When calcium gold telluride (CaAu₂Te₂) (P3̄m1, No. 164) is calculated with LDA, the volume is 26.3 Å³/atom.

When chromium ditelluride (Pa3̄, No. 205) is calculated with r2SCAN, the volume is 25.3 Å³/atom.

When L12 MnNi₃ (under biaxial strain of +1.6% in the (001) plane) is calculated with HSE06, the lowest optical phonon at the zone centre (negative if imaginary) is 192.0 cm⁻¹.

When hafnium niobium platinum selenide (HfNbPtSe₆) (P3m1, No. 156) is calculated with rVV10, the theoretical band gap is 0.00 eV.

We ran HSE06 on chromium carbide (CrC₄) (P4/mnc, No. 128) (remark: doubtful) and found that its volume is 9.7 Å³/atom.

When zirconium vanadium phosphide (ZrV₃P₂) (I4mm, No. 107) is calculated with HSE12s, the theoretical band gap is 0.00 eV.

We ran SevenNet-0 (machine-learned potential) on rutile vanadium dioxide (under biaxial strain of -0.75% in the (110) plane) and found that its energy relative to the unstrained cell is 2.637 meV/atom and its mean in-plane stress, positive in tension is -2.995 GPa.

When ruthenium gallium phosphide (Ru₂GaP) (P4/mmm, No. 123) is calculated with r2SCAN, the density of states within about 0.2 eV of the Fermi level is 0.189 states/eV per atom, the mean Fermi velocity is 8.155 10⁵ m/s, the Drude plasma energy (mean over directions) is 6.306 eV, the Drude plasma energy (in the basal plane) is 6.762 eV, the Drude plasma energy (along c) is 5.277 eV and the resistivity times mean free path, ρλ (mean over directions) is 12.42 10⁻¹⁶ Ω m².

When Cd₃SeTe₂ (Imm2, No. 44) is calculated with HSE06, the theoretical smallest direct gap is 1.367 eV.

We ran PBEsol on hafnium palladium germanide (HfPdGe) (F4̄3m, No. 216) and found that its bulk modulus is 151 GPa.

We ran r2SCAN on SrLaZn2Sb2 (P-3m1) and found that its density of states within about 0.2 eV of the Fermi level is 0.496 states/eV per atom, its Drude plasma energy (mean over directions) is 3.162 eV, its Drude plasma energy (in the basal plane) is 3.082 eV, its resistivity times mean free path, ρλ (mean over directions) is 23.59 10⁻¹⁶ Ω m² and its resistivity times mean free path, ρλ (in the basal plane) is 25.76 10⁻¹⁶ Ω m².

We ran PBEsol on scandium silver sulfide (Sc₅AgS₈) (F4̄3m, No. 216) and found that its lowest optical phonon at the zone centre (negative if imaginary) is 81.24 cm⁻¹ and its birefringence (extraordinary less ordinary index) is 0.000.

We ran PBEsol on HgZn₂CdSSe₃ (Cm, No. 8) (under biaxial strain of +1.5% in the (001) plane) and found that its lowest optical phonon at the zone centre (negative if imaginary) is 28.70 cm⁻¹.

As measured, unstrained TiO2 (I41/amd) has a volume of 11.37 Å³/atom (298 K, diffraction). When anatase TiO2 (I41/amd) (+0.8% biaxial strain in the (001) plane) is calculated with LDA, the volume is 11.1 Å³/atom.

We ran HSE06 on YAsO₃ (R3m, No. 160) and found that its theoretical band gap is 5.58 eV.

We ran MS-B86bl on IrO2 (P42/mnm) (-1.5% uniaxial strain along [001]) and found that its density of states within about 0.2 eV of the Fermi level is 0.488 states/eV per atom, its energy relative to the unstrained cell is 3.764 meV/atom and its uniaxial stress, positive in tension is -7.249 GPa.